AM05 gives wurtzite InAs (P63mc) (remark: doubtful) an elastic constant C44 of 21.05 GPa, a Poisson's ratio (Hill average) of 0.301, a Vickers hardness (empirical estimate) of 3.722 GPa, a longitudinal speed of sound in a polycrystal of 3.986 km/s, a transverse speed of sound in a polycrystal of 2.125 km/s and an elastic Debye temperature of 230.4 K. Experiment gives InAs (F-43m) a Poisson's ratio of 0.282 (isotropic average of measured elastic constants), a longitudinal speed of sound of 4.28 km/s and a transverse speed of sound of 2.35 km/s. Experiment gives InAs (sphalerite, F-43m) a Vickers hardness of 3.3 GPa and a Debye temperature of 249 K. HSE06@PBE gives BaFI (F-43m, No. 216) a calculated smallest direct gap of 6.605 eV. optB88-vdW gives HfTiS4 (P-3m1) an elastic constant C33 of 45.59 GPa, an elastic constant C44 of 12.22 GPa and a Poisson's ratio (Hill average) of 0.226. MEAM (force field) predicts that intermetallic Ti3Ni3Al2 (Pm, No. 6) (under biaxial strain of +1% in the (001) plane) has an energy relative to the unstrained cell of 1.953 meV/atom and a mean in-plane stress, positive in tension of 2.248 GPa. PET-MAD-S 1.6 (machine-learned potential) predicts that bct Sn (I4/mmm) has a shear modulus (Hill average) of 6.68 GPa, a Young's modulus (Hill average) of 19.14 GPa, an elastic constant C11 of 52.89 GPa, an elastic constant C12 of 37.86 GPa, an elastic constant C13 of 47.52 GPa and an elastic constant C33 of 76.91 GPa. In experiments on Sn (β, I41/amd), the shear modulus is 18.4 GPa (293 K) and the Young's modulus is 49.9 GPa (293 K). PBE gives intermetallic V3Fe3Sn2 (P-6m2, No. 187) (uniaxially strained by +4.5% along [0001], zero transverse strain) a mean distance to the nearest neighbour of 2.556 Å, a shortest distance from Fe to its first shell of neighbours of 2.460 Å and a longest distance from Fe to its first shell of neighbours of 3.097 Å. GLLB-SC gives Hg2SeTe (P2, No. 3) a calculated smallest direct gap of 0.865 eV. PBE+U predicts that cadmium cobalt oxide (CdCoO3) (P4/mmm, No. 123) has a density of states within about 0.2 eV of the Fermi level of 0.429 states/eV per atom, a spin polarisation near the Fermi level of -59.50 % and a largest spin moment on one atom of 1.981 μB.